Crystal; Space group; Case; Method; Result; measured
hcp elemental silver; P6₃/mmc, no. 194; -; BEEF-vdW; volume 18.6 Å³ per atom; volume 17.81 Å³/atom (diffraction)
Bi₄Te₃S₃; Pmn2₁, no. 31; +1.5% shear deformation between [010] and [100]; TASK; calculated smallest direct gap 1.491 eV; unstrained Bi2Te1.5S1.5 (alloy, R-3m): band gap 0.2 eV (ARPES at 10-80 K)
Rb₄AlGa₃Si₂Ge₂; Imm2, no. 44; under uniaxial strain of +2.4% in the [001] direction, other dimensions fixed; r²SCAN; "mean distance to the nearest neighbour 2.902 Å; shortest distance from Rb to its first shell of neighbours 3.784 Å; longest distance from Rb to its first shell of neighbours 4.327 Å"; -
Ba2Sr2Zn; P4/mmm; -; PBEsol; lowest optical phonon at the zone centre (negative if imaginary) 23.68 cm⁻¹; -